Computed values

PBE predicts that Hf(TeO3)2 (space group P21/c) has a mean atomic volume of 18.0 Å³/atom.
r2SCAN gives Co3Ni3Pt2 (space group R-3m) a mean atomic volume of 12.0 Å³/atom.
r2SCAN gives Ca2Ru3CuGe4 (space group P-4m2) a mean atomic volume of 17.9 Å³/atom.
r2SCAN+D4 predicts that As2O3 (space group C2) has a mean atomic volume of 18.1 Å³/atom. Experimentally, As2O3 (P21/c) has a volume of 15.74 Å³/atom (diffraction).